In experiments on unstrained Ag2GeS3 (Cmc21), the band gap is 1.98 eV (optical absorption edge). At the HSE06 hybrid DFT level, orthorhombic Ag2GeS3 (Cmc2_1) (uniaxially strained by -3.6% along [010], zero transverse strain) (remark: doubtful: two programs disagree under PBEsol) shows a computed band gap of 1.8 eV.
At the v2-sregTM level, cubic VFeCoGa (F-43m) shows a magnetic moment of 0.2 μB/atom.
At the rev-vdW-DF2 level, orthorhombic VW2Si6 (Immm) (at p = 12 GPa) shows a volume of 13 Å³/atom.
At the HSE06 hybrid DFT level, tetragonal Ag5Cu3 (I4mm) shows a formation energy of 0.1 eV/atom.
At the DFT (PBEsol) level, ilmenite cadmium titanate (R-3) shows an energy relative to the Pna21 structure of -26.00 meV/atom.
At the DFT-LDA level, tetragonal CrHfF6 (I4/mmm) shows a volume of 16 Å³/atom.
At the DFT-LDA level, monoclinic Al2SeSCl2 (Pm) shows a computed smallest direct gap of 3.384 eV.
According to SevenNet-l3i5 (machine-learned potential), Al5NAs2Sb2 (Cm) (at 2 GPa) has a volume of 23 Å³/atom.
At the DFT (PBEsol) level, tetragonal ScRhIn5 (P4/mmm) shows a bulk modulus of 84 GPa.
In experiments on unstrained Al2O3 (α, R-3c), the band gap is 8.8 eV (direct). According to DD-r²SCANH, theta-alumina (under +1.12% shear between [100] and [010]) has a computed smallest direct gap of 8.766 eV.
According to HSE06 hybrid DFT, MgZnNa4Si2Se8 (Amm2) (at 1 GPa) has an electron effective mass of 0.23 m_e.
At the r2SCAN meta-GGA level, monoclinic VAu2 (C2/m) (remark: doubtful) shows a lattice constant c of 4.872 Å.